When Cs2EuI2Cl2 [I4/mmm] is calculated with r²SCAN+rVV10, the formation energy is -2.23 eV/atom.
When C3Mo2Sc4Sn3 [#15] is calculated with r2SCAN meta-GGA, the calculated band gap is 0.00 eV.
When Cu3Ga8Lu3 [#71] is calculated with r2SCAN meta-GGA, the shear modulus is 53.0 GPa, the Young's modulus is 135 GPa, the Poisson ratio is 0.27, the density is 9.07 g/cm³, the hydrostatic bulk modulus is 97.1 GPa and the universal anisotropy index is 0.97.
When AgCl4CsMn [#11] is calculated with r²SCAN+U+rVV10, the mean spins with what they induce (Mn) is 5 μB.
When C2MoW [#44] is calculated with r2SCAN meta-GGA, the resistivity times mean free path along worst axis is 190 ×10⁻¹⁶ Ω m².
We ran r2SCAN meta-GGA on InNbTi [#194] and found that its unscreened plasma energy of free electrons is 3.01 eV, its least unscreened plasma energy over polarisations is 2.64 eV, its lowest plasmon is 16.61 eV, its sunlight absorbed by an opaque piece is 43 %, its daylight through a 10 nm film is 19 % and its width of hyperbolic range is 0.00 eV.
We ran HSE06 hybrid DFT on HfP4Sr4 [#218] and found that its calculated band gap is 2.25 eV.
When Lu2O12W3 [#15] is calculated with r2SCAN meta-GGA, the mean electron effective mass is 3.50 m_e.
When Ca4IrGa [C2/c] is calculated with r2SCAN meta-GGA, the states at Fermi level with spin-orbit coupling is 0.37 per eV per atom.
Experimentally, CrO4Sr (P21/c) has a field gradient asymmetry of 0.33 (for Sr, by nuclear magnetic resonance) and a quadrupole coupling of 35 MHz (for Sr, for ⁸⁷Sr, by nuclear magnetic resonance). We ran r2SCAN meta-GGA on monoclinic CrO4Sr and found that its field gradient Vzz (Sr) is 5.27 ×10²¹ V/m², its field gradient's asymmetry (Sr) is 0.30, its quadrupole coupling size (Sr) is 38.8 MHz, its highest NQR line (Sr) is 6.43 MHz, its field gradient Vzz (Cr) is 1.57 ×10²¹ V/m² and its field gradient's asymmetry (Cr) is 0.93.
When Ag2ScY [#225] is calculated with r2SCAN meta-GGA, the bulk modulus is 79 GPa.
When AlF6FeTl [#5] is calculated with r²SCAN+U, the calculated band gap is 3.31 eV.